Compound  Space group  Case  Functional  Remark  low-frequency dielectric constant  measured
A-type Y2O3  P-3m1  +3% shear strain between [11-20] and [0001]  GGA-PBEsol  -  19.3  unstrained Y2O3 (cubic, Ia-3): static permittivity = 15
aluminium arsenate  No. 82  -2% uniaxial strain along [001]  GGA-PBEsol  -  4.3  -
barium aluminum tantalate  No. 123  -  LDA  doubtful  32.6  -
YGaAl2N4  No. 156  -  GGA-PBEsol  -  11.4  -
GeSi3O8  No. 12  +2% biaxial strain in the (100) plane  GGA-PBEsol  -  12.1  -
ZrTiCo2P2  No. 115  -  r²SCAN  -  27.4  -
ScPS4  I-4  -  LDA  -  16.3  -
cesium tetrabromopalladate(II)  No. 123  -  GGA-PBEsol  -  5.2  -
anatase-type zirconium dioxide  No. 141  +1% biaxial strain in the (001) plane  GGA-PBEsol  -  16.6  unstrained ZrO2 (phase not stated): static permittivity = 25
Li2SrSnS4  No. 121  +2.4% uniaxial strain along [100]  GGA-PBEsol  -  11.0  -
aluminum nitride  -  +1.6% biaxial strain in the (10-10) plane, other dimensions held  GGA-PBEsol  -  9.0  unstrained AlN (wurtzite, P63mc): static permittivity = 9.14 (quoted from earlier experiment)
chalcopyrite AgGaS2  I-42d  at 1 GPa  GGA-PBEsol  doubtful  10.1  AgGaS2 (chalcopyrite, I-42d) at ambient pressure: static permittivity = 8.37